DFT results

Hf2ZrVS8 [P-3m1] by MACE-MPA-0 (machine-learned potential) (remark: doubtful: it includes the strain energy of another functional's geometry) -> E_f -1.31 eV per atom
Ruddlesden-Popper ZrBa2O4 [No. 139] by WC -> computed minimum vertical band gap 3.167 eV
Ga4TeSe2S [No. 156] by MACE-MPA-0+D3(BJ) (machine-learned potential) -> elastic tensor component C44 12.10 GPa, Poisson's ratio νH in the Hill approximation 0.262
Mo2Co [No. 69] by GGA-PBEsol -> cell volume per atom 13.5 Å³ per atom
rock-salt scandium nitride [No. 225], -1% biaxial strain in the (001) plane by GGA-PBEsol -> lowest zone-center optical phonon frequency (negative if imaginary) 280.5 cm-1
Ni3TiSi3Ge [No. 6] by vdW-DF-cx -> electronic density of states near the Fermi level (within about 0.2 eV) 0.567 states/eV per atom
gallium(II) sulfide, freestanding sheet, -0.5% uniaxial strain in its plane, at right angles to a shortest lattice vector by RPBE -> E_strained − E_unstrained 0.183 meV/atom, uniaxial stress (tension positive) -0.396 N/m
Sn3Ge2SiN8 [C2/m], -1% uniaxial strain along [001] by GGA-PBEsol -> first-shell N bond distance (max.) 2.127 Å, average Poisson strain 0.240 %
wurtzite indium phosphide by GGA-PBEsol (remark: without LO-TO splitting) -> top zone-centre optical mode 327 cm-1 [observed: InP (F-43m): highest zone-centre phonon 304 cm⁻¹ (at room temperature, by Raman scattering, on a single crystal)]
YIn2GaO6 [R3] by MACE-MPA-0+D3(BJ) (machine-learned potential) -> cell volume per atom 12.5 Å³ per atom
VNb2N3 [No. 187], +1.2% biaxial strain in the (0001) plane by r2SCAN meta-GGA -> a-axis length 2.927 Å, c-axis length 16.73 Å, density ρ 7.458 g/cm3, mean nearest-neighbor separation 2.182 Å, min. Nb–1NN distance 2.216 Å, first-shell Nb bond distance (max.) 2.227 Å
VYSe4 [No. 187] by PBE+D3(BJ) -> density ρ 5.527 g/cm3, mean nearest-neighbor separation 2.675 Å, a-axis length 3.518 Å, c-axis length 12.78 Å, average Y-site bond length (6 nearest neighbors) 2.804 Å
indium antimonide by r2SCAN meta-GGA -> empirically predicted hardness HV 3.408 GPa, longitudinal wave velocity of the polycrystalline aggregate 3.636 km s⁻¹, isotropic aggregate VS 2.012 km s⁻¹, Debye temperature ΘD from the average sound velocity 203.6 K [observed: Knoop hardness 223 kgf/mm², or 2.19 GPa (zincblende, 300 K), longitudinal speed of sound 3.4 km/s, transverse speed of sound 1.91 km/s (293 K), Debye temperature 203 K (referred to 0 K)]
zirconium silicate [No. 216] by rigid-ion Morse (force field) -> cell volume per atom 24.4 Å³ per atom [observed: ZrSiO4 (I41/amd): volume 10.88 Å³/atom (diffraction)]
Ga4TeSeS2 [No. 156] by r2SCAN+D3(BJ) -> electron band mass 0.19 m₀
TiV2NbO8 [Cmmm] by GGA-PBEsol (remark: doubtful: it includes the strain energy of another functional's geometry) -> E_f -2.77 eV per atom
Pt2TiS2Se4, freestanding sheet, +1% uniaxial strain along a shortest lattice vector by SevenNet-0+D3(BJ) (machine-learned potential) -> E_strained − E_unstrained 0.353 meV/atom, uniaxial stress (tension positive) 0.335 N/m
Bi2FeAlO6 [R3], +1% biaxial strain in the (0001) plane by mBJ (remark: not the ground state) -> max. atomic spin moment ms 4.123 μB
SnMgO2 [No. 129] by HSE06@PBE -> computed minimum vertical band gap 2.782 eV
NbLu3O7 [No. 65] by WC -> cell volume per atom 12.8 Å³ per atom
Al3B4N7 [Cm], at 2 GPa by HSE06@PBE -> computed minimum vertical band gap 4.559 eV
SnTiPbBaO6 [No. 40] by LAK (remark: doubtful: it includes the strain energy of another functional's geometry) -> E_f -2.55 eV per atom
InGa2AlO6 [Cm] by mBJ -> hole effective mass (harmonic mean over directions) 3.617 m₀
ZnNaHBr2 [No. 47], at 10 GPa by GGA-PBE -> electron band mass 0.60 m₀
Cu6SeS5 [No. 156] by GGA-PBEsol -> cell volume per atom 16.8 Å³ per atom
Sn2Si3CGe4 [No. 44], -1% biaxial strain in the (001) plane by r2SCAN meta-GGA -> a-axis length 3.840 Å, b-axis length 3.898 Å, c-axis length 28.22 Å, density ρ 4.907 g/cm3, mean nearest-neighbor separation 2.350 Å, min. C–1NN distance 2.115 Å
MnCo2Ge [No. 225] by r2SCAN meta-GGA -> electronic density of states near the Fermi level (within about 0.2 eV) 0.315 states/eV per atom, Fermi velocity averaged over the Fermi surface 5.484 10⁵ m/s, near-EF spin polarization 78.64 %, max. atomic spin moment ms 3.253 μB [observed: ordered moment 3.25 μB (for Mn, XMCD)]
Ni2PdRuSi4 [No. 6] by SevenNet-l3i5 (machine-learned potential) (remark: doubtful: it relaxed to a cell whose proportions differ from the given one's by over 8%) -> incompressibility 167 GPa
TiSiTe2 [No. 25] by r2SCAN meta-GGA -> DOS(EF) 0.392 states/eV per atom
CaCr2As2O10 [Fddd] by PBE+U -> cell volume per atom 12.2 Å³ per atom
Ga2PAs [No. 156] by DFT-LDA -> elastic tensor component C33 168.5 GPa, elastic tensor component C44 44.76 GPa, Poisson's ratio νH in the Hill approximation 0.243, empirically predicted hardness HV 7.642 GPa, longitudinal wave velocity of the polycrystalline aggregate 5.516 km s⁻¹, isotropic aggregate VS 3.212 km s⁻¹
CaPbZr2O6 [P4/mmm] by GGA-PBEsol -> cell volume per atom 13.9 Å³ per atom